Simulation summary

Compound; Space group; Case; Method; Remark; Result; experiment
TaNbN; P4/nmm; (1 0 0) surface, t_film = 6.2 Å; PBE; -; E_surf 2.37 J/m²; -
Ta₃NbO₁₀; Amm2; As dopant on an O site (site 3 of 6), 1-in-20 replacement; r²SCAN; -; "computed largest energy gap near the Fermi level 1.342 eV; computed HOMO-LUMO energy gap ΔEHL 1.342 eV"; -
PtCoOSe; R3m; (112̄0) surface, t_film = 7.9 Å; MACE-MPA-0 (machine-learned potential); -; E_surf 0.17 J/m²; -
Al₆SbP₂As₃; P31m; -; HSE06@PBE; -; computed smallest valence-to-conduction band gap at the same k-point 2.455 eV; -
Mg₃ZnS₃Se; Pmm2; -; r²SCAN; -; electron band mass 0.25 m_e; -
Ag2PdSn; P3m1; (11-20) surface, 7.7 Å film; PET-OMAD-S (machine-learned potential); -; E_surf 0.76 J/m²; -
GaBN₂; P3m1; (112̄0) surface, t_film = 4.3 Å; HSE06@PBE; -; ionization energy 6.06 eV; -
K₂O₆BrCl; R3m; neutral vacant K site (site 1 of 2), 70-atom host supercell; HSEsol; doubtful; total magnetic moment per cell 1 μ_B; -
InAlP₂; P4̄m2; -; PBEsol; -; computed smallest valence-to-conduction band gap at the same k-point 1.329 eV; Al0.5In0.5P (alloy, F-43m): smallest direct gap 2.69 eV (film, 5 K)
SnGeSTe; R3m; (112̄0) surface, t_film = 6.2 Å; PBEsol; -; electron affinity 4.17 eV; -
Ge₅C₃; P4̄3m; -; revPBE; -; largest normal-mode wavenumber at the simulation cell's Brillouin-zone center 566.5 cm^-1; -
CuAl2-type Ta₂Ni; -; (1 0 1) surface, t_film = 7.7 Å; PBE; -; workfunction 4.29 eV; -
InGaNAs; P3m1; (112̄0) surface, t_film = 7.5 Å; PBE+D3(BJ); doubtful: it includes the strain energy of another functional's geometry; E_surf 0.77 J/m²; -
KAlMo2O8; P-3m1; -; HSE06@PBE; -; computed band-gap energy 5.79 eV; -
scheelite hafnium germanate; -; (0 0 1) surface, t_film = 5.2 Å; HSE06@PBE; -; ionization energy 8.72 eV; -
Fe2Co5; C2/m; -; LDA; -; total magnetic moment per atom 1.86 μ_B/atom; -
MnS; R-3m; -; PBEsol; -; "computed largest energy gap near the Fermi level 0.361 eV; computed HOMO-LUMO energy gap ΔEHL 0.361 eV"; -
germanium(II) sulfide; -; 2D form; PBEsol; -; electron affinity 3.50 eV; -
NbSSe; P6₃mc; -; PBE; doubtful: it includes the strain energy of another functional's geometry; formation enthalpy -0.95 eV per atom; -
distrontium copper trioxide; Immm; (0 0 1) surface, t_film = 19.1 Å; PBE; -; workfunction 2.25 eV; -
WFe₂Al; Fm3̄m; -; PBE; not the ground state; V/N 12.5 Å^3/atom; -
BiVP₂Br₂; Pm; -; HSEsol; -; total magnetic moment per atom 0.13 μ_B/atom; -
Ni₃Ga₂Sn₂; C2/m; -; PET-OMat-S (machine-learned potential); -; formation enthalpy -0.26 eV per atom; -
Mg₂Cd₂HgTeSe₄; C2; (1 0 0) surface, t_film = 9.7 Å; r²SCAN; -; computed smallest valence-to-conduction band gap at the same k-point 1.722 eV; -